DFT results

CoNi2 [Fmmm, No. 69]
functional: rMS-RPBEl
density of states N(E) averaged over approximately EF ± 0.4 eV: 0.910 states/eV per atom
DOS spin polarization near EF: -65.45 %
maximum atom-resolved spin moment: 1.860 μB

BaCu2Se2 [I4/mmm, No. 139]
functional: PET-OMAD-S (machine-learned potential)
mean atomic volume: 20.7 Å^3/atom
expt.: volume = 21.52 Å³/atom (diffraction)

Rb3TaO8 [I-42m, No. 121]
functional: GGA-PBEsol
mean atomic volume: 16.5 Å^3/atom
expt.: volume = 16.76 Å³/atom (diffraction)

RbLiMgCl4 [I4mm]
functional: optB88-vdW
direction-averaged hole mass mh (harmonic mean): 1.258 m₀

TiAuNiAl [F-43m, No. 216]
functional: BEEF-vdW
computed band-gap energy: 0.00 eV

LuBrI2 [P21/m, No. 11]
functional: DD-RSH-CAM+SOC
computed Eg^dir: 4.362 eV

Ni3InSn2 [Cmmm, No. 65]
functional: GGA-PBEsol
density of states N(E) averaged over approximately EF ± 0.4 eV: 0.420 states/eV per atom

TaIrCu [Cmcm]
functional: r²SCAN
remark: without LO-TO splitting
ω_max(Γ): 269 cm^-1

Zn2GeSiP4 [I-4, No. 82]
functional: r²SCAN
mean atomic volume: 19.4 Å^3/atom

Cd3Hg5S6Se2 [P3m1, No. 156]
functional: HSE
computed band-gap energy: 0.44 eV

CoNi5Mg2C2 [I4/mmm, No. 139]
functional: GGA-PBEsol
net magnetic moment μ: 0.11 Bohr magnetons per atom

CuGeSbTe [R3m, No. 160], [0001]–[11-20] shear strain: +1.2%
functional: HSE
computed band-gap energy: 0.00 eV

γ-Ge3N4 [Fd-3m], +1.5% uniaxial strain along [111]
functional: GGA-PBEsol
computed band-gap energy: 1.91 eV

SbAsP2 [Cm, No. 8]
functional: rVV10
density of states N(E) averaged over approximately EF ± 0.4 eV: 0.171 states/eV per atom
maximum phonon frequency at Γ (simulation cell): 363.9 cm^-1
AsP–SbP mixing energy (P-3m1 endmembers as reference): 7.806 meV per atom

SrPd2GaP [I4mm, No. 107]
functional: r2SCAN+SOC
formation enthalpy: -0.86 eV per atom

Al3PAsSb [Cm, No. 8]
functional: GGA-PBEsol
computed Eg^dir: 0.766 eV

InGa4PBi4 [R3m, No. 160]
functional: HSEsol
density of states N(E) averaged over approximately EF ± 0.2 eV: 0.078 states/eV per atom

ZnCd2HgS4 [P-42m]
functional: GGA-PBEsol
mean atomic volume: 23.4 Å^3/atom

Ta2Ni [P4/nmm, No. 129]
functional: r²SCAN
density of states N(E) averaged over approximately EF ± 0.2 eV: 0.896 states/eV per atom

V3SnN [Pm-3m, No. 221]
functional: PET-OMAD-S (machine-learned potential)
remark: without LO-TO splitting
ω_max(Γ): 657 cm^-1

Pb4HgS3Se2 [I4mm, No. 107]
functional: PET-OMat-S (machine-learned potential)
C44: 12.60 GPa
ν (Hill average): 0.270
longitudinal wave velocity of the polycrystalline aggregate: 2.831 km s⁻¹
isotropic aggregate VS: 1.589 km s⁻¹
Debye temperature from elastic wave velocities: 174.8 K

Ir2Si3 [P-3m1]
functional: HSE
computed band-gap energy: 0.00 eV

Sc2InAlN4 [P3m1, No. 156]
functional: r²SCAN
cell parameter a: 3.452 Å
cell length c: 10.62 Å
ρ: 4.358 g/cm3
average nearest-neighbor distance: 2.027 Å

ZrGe2 [Fddd, No. 70], in the TaGe2 lattice
functional: GGA-PBEsol
density of states N(E) averaged over approximately EF ± 0.2 eV: 0.296 states/eV per atom

Nb5Mo [Cmmm, No. 65]
functional: r²SCAN
ρ: 8.838 g/cm3
average nearest-neighbor distance: 2.806 Å
cell parameter a: 4.623 Å
b: 13.93 Å
cell length c: 3.270 Å
mean bond length between the Mo site and its 8 nearest neighbours: 2.806 Å

Sn2TiSe4S2 [C2/m]
functional: r2SCAN-L
density of states N(E) averaged over approximately EF ± 0.2 eV: 0.120 states/eV per atom

ScSbO4 [P21/c]
functional: GGA-PBEsol
isotropic aggregate VS: 4.202 km s⁻¹
Debye temperature from elastic wave velocities: 611.6 K

TiSi3C4 [P3m1, No. 156]
functional: r²SCAN
formation enthalpy: -0.28 eV per atom

Ta4CoSi [I422, No. 97], ε = +1.6% along [110], all other strain components zero
functional: r²SCAN
average nearest-neighbor distance: 2.590 Å
minimum first-shell distance around Co: 2.487 Å
longest Co–X distance (X = first-shell neighbor): 2.652 Å

CsSnH [Ama2]
functional: PET-OMAD-S (machine-learned potential)
compression modulus: 11 GPa

Ca4CoCuAg2N2 [I4/mmm, No. 139]
functional: r²SCAN
density of states N(E) averaged over approximately EF ± 0.2 eV: 0.403 states/eV per atom
DOS spin polarization near EF: -21.99 %
maximum atom-resolved spin moment: 1.608 μB

Sr2AgCuS4 [C2/m]
functional: TASK
electron band mass: 0.35 m₀